First-principles data

Q: What does PET-OMat-S (machine-learned potential) give for SnHg3Se4 (space group I4/mmm)?
A: The frequency of the lowest Γ-point optical mode (negative values denote imaginary frequencies) is 25.17 cm^-1.

Q: What does DFT (PBEsol) give for Al4CuMn3 (space group Pmmm) (+2.4% biaxial strain in the (001) plane)?
A: The atomic volume is 13 A^3/atom.

Q: What does HISS give for Nb2Ta3Mo4 (space group P-3m1)?
A: The computed Eg is 0.0 eV.

Task: estimate the DFT-LDA result for Hg3Zn3SeTe5 (space group P3m1).
Answer: formation energy from the elements -0.2 eV atom⁻¹

Q: What does MACE-MPA-0+D3(BJ) (machine-learned potential) give for Mg2HfO4 (space group C2/m)?
A: The atomic volume is 13 A^3/atom.

Task: estimate the r2SCAN meta-GGA result for NbWFe2Co8 (space group P-4m2) (+1.5% biaxial strain in the (100) plane).
Answer: density of states within about 0.4 eV of the Fermi energy 1.046 states/eV per atom, spin polarization ratio near the Fermi energy -49.96 % and maximum local spin moment 2.946 μ_B

Q: What does r2SCAN meta-GGA give for Cu4MoRh (space group F-43m)?
A: The formation energy from the elements is 0.1 eV atom⁻¹.

Task: estimate the DFT (PBEsol) result for CeKO6Ru2 (space group P4/mmm).
Answer: density of states within about 0.2 eV of the Fermi energy 1.022 states/eV per atom and spin polarization ratio near the Fermi energy 43.62 %

Task: estimate the HSE06@PBE result for HfLaNO2 (space group Pmma) (at 2.5 GPa).
Answer: computed Eg 2.5 eV
As measured, HfLaNO2 (Pnma) at ambient pressure has a band gap of 3.35 eV.

Task: estimate the r²SCAN+D4 result for carbon dioxide phase III (at 2 GPa).
Answer: reciprocal of the direction-averaged inverse hole effective mass 2.330 m₀

Task: estimate the BEEF-vdW result for Cu6MnSc4Ti (space group P-3m1) (remark: doubtful).
Answer: density of states within about 0.4 eV of the Fermi energy 1.029 states/eV per atom, spin polarization ratio near the Fermi energy -13.21 % and maximum local spin moment 3.159 μ_B

Q: What does DFT (PBEsol) give for LiAgWO4 (space group I-4)?
A: The static dielectric constant is 6.